{"formula": "Mn1 Ni1", "sg": "R-3m, rhombohedral", "xc": "GGA-PBE", "remark": "doubtful", "largest spin moment on one atom [μB]": 0.838}
{"formula": "rhombohedral germanium selenide", "measured": "GeSe (Pnma): volume 22.57 Å³/atom (diffraction)", "xc": "GGA-PBE", "volume [Å³/atom]": 23.6}
{"formula": "ordered Ga0.75Al0.25As", "sg": "Cm, monoclinic", "case": "-4.5% biaxial strain parallel to (010), zero out-of-plane strain", "xc": "GFN1-xTB (tight binding)", "energy relative to the unstrained cell [meV/atom]": 45.93, "mean in-plane stress, positive in tension [GPa]": -7.570}
{"formula": "Bi2 Fe1 O6 Ru1", "sg": "R3, rhombohedral", "case": "-3% biaxial strain parallel to (11-20), zero out-of-plane strain", "xc": "GGA-PBE", "magnetic moment [μB/atom]": 0.38}
{"formula": "PbZnS2", "sg": "R3m", "xc": "PET-MAD-S 1.6 (machine-learned potential)", "volume [Å³/atom]": 26.0}
{"formula": "AlN", "sg": "Fm-3m", "case": "-4.5% biaxial strain in the (110) plane, other dimensions held", "measured": "unstrained AlN (phase not stated): band gap 6.2 eV (298 K, second group's measurement, ±0.1 eV, optical absorption)", "xc": "HSE", "calculated band gap [eV]": 5.37}
{"formula": "As2 Ge1 S2 Te2", "sg": "Imm2, orthorhombic", "xc": "PET-OMat-S (machine-learned potential)", "formation energy [eV/atom]": 0.04}
{"formula": "Al2 Ga1 In4 P7", "sg": "R3m, rhombohedral", "xc": "GFN1-xTB (tight binding)", "shear modulus (Hill average) [GPa]": 28.46, "Young's modulus (Hill average) [GPa]": 75.05, "elastic constant C11 [GPa]": 109.7, "elastic constant C12 [GPa]": 51.95, "elastic constant C13 [GPa]": 43.25, "elastic constant C33 [GPa]": 124.2}
{"formula": "Hf3 Te4", "sg": "R-3m, rhombohedral", "case": "+1.5% biaxial strain parallel to (0001), zero out-of-plane strain", "xc": "PBE+D3(BJ)", "mean distance to the nearest neighbour [Å]": 2.848, "shortest distance from Hf to its first shell of neighbours [Å]": 2.839, "longest distance from Hf to its first shell of neighbours [Å]": 3.204}
{"formula": "Mg3Cd4HgTe8", "sg": "Pm", "xc": "MACE-MPA-0 (machine-learned potential)", "shear modulus (Hill average) [GPa]": 12.25, "Young's modulus (Hill average) [GPa]": 32.75, "Poisson's ratio (Hill average)": 0.337, "longitudinal speed of sound in a polycrystal [km/s]": 3.155, "transverse speed of sound in a polycrystal [km/s]": 1.563, "elastic Debye temperature [K]": 158.0}
{"formula": "ordered Hf0.5Ti0.5O2", "sg": "I-4m2, tetragonal", "case": "uniaxial strain ∥ [001]: +1%", "xc": "GGA-PBE", "calculated smallest direct gap [eV]": 2.495}
{"formula": "Al1 B3 N3 P1", "sg": "P3m1, trigonal", "xc": "PBE+D3(BJ)", "density of states within about 0.2 eV of the Fermi level [states/eV per atom]": 0.096}